Computed values

Within HISS, InVO4 (I41/a) (remark: without LO-TO splitting) is found to have a top optical phonon of 898 cm-1. Measurements on InVO4 (Cmcm) find a highest zone-centre phonon of 918 cm⁻¹ (Raman).

Within DFT-LDA, Ba2SrCa (Pmmm, no. 47) (remark: without LO-TO splitting) is found to have a top optical phonon of 131 cm-1.

Within SevenNet-l3i5 (machine-learned potential), WMoPt4 (P4/mmm, no. 123) (+0.8% uniaxial strain along [001]) (remark: without LO-TO splitting) is found to have a top optical phonon of 210 cm-1.

β-gallium monotelluride (+5.4% shear strain between [11-20] and [1-100]) was studied in DFT-LDA (remark: without LO-TO splitting), where its top optical phonon equals 291 cm-1. In experiments on GaTe (P63/mmc), the highest zone-centre phonon is 287 cm⁻¹ (by Raman spectroscopy, on a film).

Within r2SCAN meta-GGA, LaIrGa5 (P4/mmm, no. 123) (on the lattice of LaCoGa5) (remark: without LO-TO splitting) is found to have a top optical phonon of 244 cm-1.

Within DFT-LDA, InP (P4/nmm) (remark: without LO-TO splitting) is found to have a top optical phonon of 249 cm-1. Experimentally, InP (zinc blende (B3), F-43m) has a highest zone-centre phonon of 306.9 cm⁻¹ (confocal micro-Raman).

Within DFT (PBEsol), Zr2PdAu (Fm-3m, no. 225) (remark: without LO-TO splitting) is found to have a top optical phonon of 172 cm-1.

Within DFT (PBEsol), Cu2Ga2SeTe3 (C2, no. 5) (-2.4% biaxial strain in the (001) plane) (remark: without LO-TO splitting) is found to have a top optical phonon of 234 cm-1.

Within PBEsol+U, AlB2-type calcium disilicide (remark: without LO-TO splitting) is found to have a top optical phonon of 431 cm-1. Experiment gives CaSi2 (layered Zintl phase, R-3m) a highest zone-centre phonon of 415 cm⁻¹ (powder, Raman spectroscopy).

L12 NbRh3 was studied in r2SCAN meta-GGA (remark: without LO-TO splitting), where its top optical phonon equals 218 cm-1.

Within DFT (PBEsol), Mg3CdSSeTe2 (Cm, no. 8) (at 1 GPa) (remark: without LO-TO splitting) is found to have a top optical phonon of 321 cm-1.

Within HSE06 hybrid DFT, CsBa2O6At (R-3, no. 148) (remark: without LO-TO splitting) is found to have a top optical phonon of 663 cm-1.

BiSbSTe2 (Cm, no. 8) (+2% uniaxial strain along [010]) was studied in rVV10 (remark: without LO-TO splitting), where its top optical phonon equals 197 cm-1.

Within DFT (PBEsol), La3YO (Pm-3m, no. 221) (remark: without LO-TO splitting) is found to have a top optical phonon of 292 cm-1.

Mn2Ge (P63/mmc) (+1% biaxial strain in the (0001) plane) was studied in SevenNet-0 (machine-learned potential) (remark: without LO-TO splitting), where its top optical phonon equals 216 cm-1.

calcium fluorotitanate (CaTiF6) (Fm-3m, no. 225) (+2% uniaxial strain along [110]) was studied in r2SCAN meta-GGA (remark: without LO-TO splitting), where its top optical phonon equals 652 cm-1.